DFT results

Calculations on a (001)-oriented surface of aragonite calcium carbonate (Pnma) (t<sub>film</sub> = 4.0 Å) with r2SCAN+D3(BJ) yield an electron affinity (EA) of 0.96 eV.
With BEEF-vdW, we obtain for Hf<sub>3</sub>Pt<sub>4</sub>Si<sub>4</sub> (C2/m) a near-Fermi-level density of states (DOS, window half-width ≈ 0.4 eV) of 0.318 states/eV per atom.
With DFT (r2SCAN), we obtain for a (110)-oriented surface of CaYRh<sub>2</sub> (P4/mmm) (t<sub>film</sub> = 9.5 Å) a calculated bandgap of 0.00 eV.
With r2SCAN+D3(BJ), we obtain for a bromine atom occupying a selenium lattice site (BrSe) (site 1 of 4) in TaSe<sub>2</sub> (tantalum diselenide) (P-6m2) (1 out of 24) a lattice parameter a of 3.447 Å, a c-axis length of 25.67 Å, an average distance from the dopant site to its 3 nearest neighbors of 2.676 Å and a relative variation of the volume per atom of -0.058 %.
Calculations on the (100) surface of SiSn (Pmna) (4.2 Å film, hydrogen-capped) with hybrid DFT (HSE06) yield a calculated smallest valence-to-conduction band gap at the same k-point of 2.296 eV.
Calculations on MnFe2CoNi2 (P4/mmm) with DFT (r2SCAN) yield a net spin moment of 1.95 Bohr magnetons per atom.
With rVV10, we obtain for Re2SSe3 (P-1) a volume per atom of 21.0 Å³/atom.
With DFT (r2SCAN), we obtain for TiMo<sub>2</sub>Ga<sub>2</sub> (P4/mbm) a near-Fermi-level density of states (DOS, window half-width ≈ 0.2 eV) of 0.347 states/eV per atom.
With HISS, we obtain for a sheet of UNI (P4/nmm) (1 layer) (remark: doubtful) a calculated bandgap of 2.40 eV.
With DFT (PBEsol), we obtain for LiZnPO<sub>4</sub> (lithium zinc phosphate) (I-4) an enthalpy of formation of -2.21 eV per atom.
Calculations on a gallium atom occupying a zinc lattice site (GaZn) (site 3 of 3) in Zn<sub>3</sub>PBrI<sub>2</sub> (Pm) (1 out of 12) with r2SCAN+D4 yield a total magnetic moment per cell of 1 μB and a largest atomic spin magnetic moment of 0.240 μB.
With hybrid DFT (HSE06), we obtain for CsRbAg<sub>6</sub>Te<sub>2</sub>S<sub>2</sub> (Cm) a mean nearest-neighbour (NN) distance of tellurium for a coordination number of 3 of 2.649 Å and a mean nearest-neighbour (NN) distance of sulfur for a coordination number of 3 of 2.409 Å.
With DFT (r2SCAN), we obtain for Ga<sub>2</sub>Al<sub>5</sub>GeSb<sub>8</sub> (P1) (two solute atoms near each other) an E<sub>int</sub> of the pair (< 0 for attraction) of -0.041 eV.
Calculations on Cu<sub>3</sub>Ru<sub>3</sub>Nb<sub>2</sub> (P-3m1) with PET-OMat-S (machine-learned potential) yield an enthalpy of formation of -0.05 eV per atom.
Calculations on BeCdZn<sub>2</sub>S<sub>4</sub> (R3m) with hybrid DFT (HSE06) yield a calculated largest energy gap near the Fermi level of 2.886 eV and a calculated HOMO-LUMO gap of 2.886 eV.
Calculations on a neutral nitrogen vacancy (VN) (next to 3 Al) in YGaAl<sub>2</sub>N<sub>4</sub> (Pm) (32-site supercell) with DFT (LDA) yield a calculated largest energy gap near the Fermi level of 1.119 eV and a calculated HOMO-LUMO gap of 0.107 eV.
Experiment gives SrTe (Fm-3m) a smallest direct gap of 3.6 eV (optical spectroscopy). Calculations on SrTe (P63/mmc) with evGW0@PBEsol yield a calculated bandgap of 3.04 eV.
With hybrid DFT (HSE06), we obtain for a (10-11)-oriented surface of SrMg<sub>2</sub>H<sub>6</sub> (P-31m) (t<sub>film</sub> = 10.0 Å) a calculated smallest valence-to-conduction band gap at the same k-point of 4.141 eV.
Measurements on Mn3SnC (cubic antiperovskite, Pm-3m) find a saturation moment per atom of 0.234 μB (powder, 5 K, SQUID magnetization). Calculations on Mn<sub>3</sub>SnC (Cmcm) with DFT (PBEsol) yield a net spin moment of 1.31 Bohr magnetons per atom.
Calculations on a neutral Si vacancy in Li4Sr3Si2N6 (C2/m) (45-atom cell, from the pure elements) with DFT (r2SCAN) yield a defect formation enthalpy ΔH<sub>f</sub> of 9.66 eV.
Calculations on erbium substituting for lead in B1 PbS (1-in-16 replacement) with DFT (PBEsol) yield a lattice parameter a of 5.888 Å, an average distance from the dopant site to its 6 nearest neighbors of 2.823 Å and a relative variation of the volume per atom of -0.790 %.
With DFT (r2SCAN), we obtain for a calcium atom occupying an yttrium lattice site (CaY) in Mg<sub>3</sub>Y<sub>3</sub>PdGa<sub>2</sub> (P31m) (1 out of 9) an energy of substitution of 0.76 eV.
With hybrid DFT (HSE06), we obtain for a nickel atom occupying an aluminum lattice site (NiAl) (4-fold site) in θ-alumina (1 out of 16) a lattice parameter a of 11.83 Å, a length of lattice vector b of 2.910 Å, a c-axis length of 5.628 Å, an average distance from the dopant site to its 4 nearest neighbors of 1.828 Å and a relative variation of the volume per atom of 0.572 %.
With vdW-DF, we obtain for TaVO5 (P-1) (remark: doubtful: it includes the strain energy of another functional's geometry) an E<sub>mix</sub> (ref. Ta<sub>2</sub>O<sub>5</sub> and V<sub>2</sub>O<sub>5</sub>, both C2/c) of 20.90 meV atom⁻¹.